{"compound": "face-centered cubic nickel", "method": "r²SCAN", "cell volume per atom [Å^3/atom]": 10.5, "lab value": "volume 10.94 Å³/atom (293 K, diffraction)"}
{"compound": "K₂PdSe₂", "space_group": "Immm, no. 71", "method": "HSEsol", "computed direct band gap [eV]": 2.38, "mass per unit volume [g/cm3]": 4.32, "energy above the lowest-energy combination of other phases [meV atom⁻¹]": -51}
{"compound": "Cs2KAs", "space_group": "P21/m", "method": "r2SCAN+rVV10", "cell volume per atom [Å^3/atom]": 37.9}
{"compound": "actinium(III) bromide", "space_group": "P6₃/m, no. 176", "method": "r2SCAN+rVV10", "enthalpy of formation [eV per atom]": -2.39}
{"compound": "F₆HgPb", "space_group": "R3̄, no. 148", "method": "HSE", "computed band gap [eV]": 3.08}
{"compound": "Al₂IrTh₆", "space_group": "I4/m, no. 87", "method": "GGA-PBE", "cell volume per atom [Å^3/atom]": 27.2}
{"compound": "scandium chromite", "space_group": "R3c, no. 161", "method": "r²SCAN", "enthalpy of formation [eV per atom]": -3.11}
{"compound": "CaZn2N2", "space_group": "P-3m1", "method": "HSE", "computed band gap [eV]": 1.89, "lab value": "band gap 1.92 eV (trigonal, isostructural to CaMg2N2, ceramic, 300 K, photoluminescence)"}
{"compound": "Fe₄MnSi₃", "space_group": "Im3̄m, no. 229", "method": "r²SCAN", "cell volume per atom [Å^3/atom]": 10.4}
{"compound": "LiBO2", "space_group": "P21/c", "method": "r2SCAN+rVV10", "cell volume per atom [Å^3/atom]": 9.1, "lab value": "volume 9.26 Å³/atom (diffraction)"}
{"compound": "As₃Li₄O₂₀V₅", "space_group": "Pm, no. 6", "method": "HSE", "magnetic moment [μ_B/atom]": 0.12}
{"compound": "CoMnO₆SrTh", "space_group": "P1̄, no. 2", "system": "element: Co", "method": "PBEsol+U+V (U and V by linear response)", "largest magnetic moment on any atom calculated with PBEsol+U+V [μB]": 2.96}
{"compound": "F₆Fe₂Rb", "space_group": "Imm2, no. 44", "method": "r2SCAN+U", "mass per unit volume [g/cm3]": 3.93}
{"compound": "CsRbNa4O3", "space_group": "I4mm", "method": "HSE", "computed direct band gap [eV]": 3.38}
{"compound": "Na3ScO2(N3)2", "space_group": "C2/m", "method": "r²SCAN", "computed band gap [eV]": 3.82}
{"compound": "CrKO₄Rb₂", "space_group": "P1̄, no. 2", "method": "r2SCAN+U", "energy required to liberate one O₂ molecule [eV per molecule]": 6.52, "mass loss as O₂ in the first decomposition step [%]": 3.3}
{"compound": "Br₉Cs₃Sc₂", "space_group": "R3̄m, no. 166", "method": "r2SCAN+rVV10", "cell volume per atom [Å^3/atom]": 33.2}
{"compound": "Se₂TlY", "space_group": "R3̄m, no. 166", "method": "HSE", "enthalpy of formation [eV per atom]": -1.57}
{"compound": "CuFe₂S₄Tl", "space_group": "Fmm2, no. 42", "method": "HSE06+D3", "computed band gap [eV]": 1.97}
{"compound": "UO3H3Cl", "space_group": "C2", "method": "the learned potential PET-OMATPES, at its own relaxed structure and not DFT's", "V0 (MLIP-relaxed structure) [Å^3/atom]": 11.30, "MLIP formation energy (MLIP-relaxed structures) [eV per atom]": -1.887, "ΔE_MLIP vs. competing phases (all phases MLIP-relaxed) [meV atom⁻¹]": 79}
{"compound": "orthorhombic lanthanum iron oxide", "method": "GGA-PBE", "enthalpy of formation [eV per atom]": -2.40, "lab value": "formation enthalpy -1374 kJ/mol (298 K)"}
{"compound": "B₂CaCoRh₂", "space_group": "Cmmm, no. 65", "method": "r²SCAN", "enthalpy of formation [eV per atom]": -0.53}
{"compound": "Co₂FeSi₂", "space_group": "I4/mmm, no. 139", "method": "GGA-PBE", "cell volume per atom [Å^3/atom]": 12.6}
{"compound": "MnNiSe₂", "space_group": "Pna2₁, no. 33", "method": "r²SCAN", "computed direct band gap [eV]": 0.58}